[r²SCAN, with a core hole] CuNbTe2 in P21/m: mean Te 3d5/2 binding energy with a core hole = 572.75 eV, range of the Te 3d5/2 binding energies over the sites = 0.45 eV
[r²SCAN+rVV10] In4AsP3 in P-43m, #215: formation energy = -0.3 eV per atom
[Boltzmann equation in r²SCAN+rVV10] Mg2In2SeS4 in P-3m1, #164: share of the lattice thermal conductivity that is tunnelling between modes at 300 K by the Boltzmann equation in r2SCAN = 2.47 %, ratio of the lattice thermal conductivity in r2SCAN with dispersion forces at 300 K in the best direction to that in the worst = 5.67, lattice thermal conductivity in its worst direction at 300 K by the Boltzmann equation in r2SCAN = 1.59 W/(m K), mean width of the phonons, as a share of their frequency, in r2SCAN with dispersion forces at 300 K = 2.3 %, mean lattice thermal conductivity at 300 K by the Boltzmann equation in r2SCAN = 6.55 W/(m K)
[r²SCAN+DMFT at 600 K, paramagnetic, with an assumed rate for phonons] InIrO4 (indium iridium oxide) in P2/c, #13, double counting: following, bands: r2scan, kelvin: 600: resistivity at 600 K by DMFT = 183 μΩ cm
[PBE0] ferroelectric orthorhombic ZrO2 (remark: without LO-TO splitting): highest zone-center phonon = 735 cm⁻¹; vs lab value: ZrO2 (monoclinic, P21/c): highest zone-centre phonon 753 cm⁻¹ (powder, Raman spectroscopy)
[DFT-r2SCAN] Ga11S16 (gallium sulfide) in P-4m2, #115: volume = 19 Å³ per atom
[DFT-r2SCAN] BiTiRuO6 in P312: highest vibration at Γ, without the longitudinal shift = 666 cm⁻¹, share of the strongest infrared line in the strength of all = 34 %, strength of the strongest infrared line = 5665 km/mol per formula unit, strength per volume of all the infrared lines = 148.52 km/mol per Å³, frequency of the strongest infrared line = 391 cm⁻¹
[HSEsol] MgIn2SnSb4 in I-42m: formation energy = -0.2 eV per atom